Computed values

With r²SCAN+rVV10, we obtain for Ti₂Be₄B₂C₃ (R3̄m) a cell volume per atom of 7.9 Å³/atom.

Calculations on Mg₄CdZnN₄ (I2₁2₁2₁) with DFT (r2SCAN) yield a cell volume per atom of 12.7 Å³/atom.

With DFT (PBE), we obtain for Ca₆LaCu₃ (P6₃mc) a cell volume per atom of 31.0 Å³/atom.

With hybrid DFT (HSE06), we obtain for NaLi₅(CO₃)₃ (C2) a cell volume per atom of 10.5 Å³/atom.

Calculations on InTaS₂ (P6₃/mmc) with r²SCAN+rVV10 yield a cell volume per atom of 20.1 Å³/atom.

With r²SCAN+rVV10, we obtain for CaGeSe₂ (Pm) a cell volume per atom of 25.1 Å³/atom.

Calculations on CuTaMoS₄ (Pmma) with DFT (PBE) yield a cell volume per atom of 16.9 Å³/atom.

With DFT (PBE), we obtain for MnRu₂Te (Fm3̄m) a cell volume per atom of 15.5 Å³/atom.

Calculations on Rh₂Al₂Si (P3̄m1) with DFT (r2SCAN) yield a cell volume per atom of 14.8 Å³/atom.

Calculations on K2PdBr4 (P4/mmm) with HSEsol yield a cell volume per atom of 33.4 Å³/atom. Experiment gives it a volume of 33.79 Å³/atom (diffraction).

Calculations on NaGdSiS₄ (P2₁) with hybrid DFT (HSE06) yield a cell volume per atom of 23.3 Å³/atom.

Calculations on Rb₂MnCl₆ (P3̄m1) with DFT (PBE) yield a cell volume per atom of 30.4 Å³/atom. In the lab, Rb2MnCl6 (Fm-3m) shows a volume of 26.45 Å³/atom (diffraction).

Calculations on BaGe₂P₂ (P4₂mc) with DFT (r2SCAN) yield a cell volume per atom of 25.1 Å³/atom. Experiment gives it a volume of 24.66 Å³/atom (diffraction).

With DFT (r2SCAN), we obtain for Sr2FeN2 (I4/mmm) a cell volume per atom of 18.8 Å³/atom.

With r²SCAN+U, we obtain for pyrochlore Mn₂Sc₂O₇ a cell volume per atom of 10.0 Å³/atom.

Calculations on ScTi₂Co₄Sn (I4/mmm) with DFT (r2SCAN) yield a cell volume per atom of 14.2 Å³/atom.

With r²SCAN+rVV10, we obtain for CsRbCr₂Cl₆ (P2₁) a cell volume per atom of 26.9 Å³/atom.

With r²SCAN+rVV10, we obtain for KTcO₂F (P4/mmm) a cell volume per atom of 12.7 Å³/atom.

Calculations on Cu₃NbSe₄ (I4̄2m) with hybrid DFT (HSE06) yield a cell volume per atom of 22.3 Å³/atom.

With DFT (r2SCAN), we obtain for AgCrSe₂ (P6₃mc) a cell volume per atom of 21.2 Å³/atom. Experimentally, AgCrSe2 (R3m) has a volume of 20.66 Å³/atom (4 K, diffraction).

Calculations on Mn₃Ni₄Al (I4/mmm) with DFT (PBEsol) yield a cell volume per atom of 11.3 Å³/atom.

Calculations on Be(BF₄)F (P31c) with DFT (r2SCAN) yield a cell volume per atom of 15.4 Å³/atom.

With DFT (r2SCAN), we obtain for Y₂CrO₆ (Ccce) a cell volume per atom of 12.6 Å³/atom.

Calculations on Lu₂IrAl (Fm3̄m) with DFT (PBE) yield a cell volume per atom of 20.3 Å³/atom.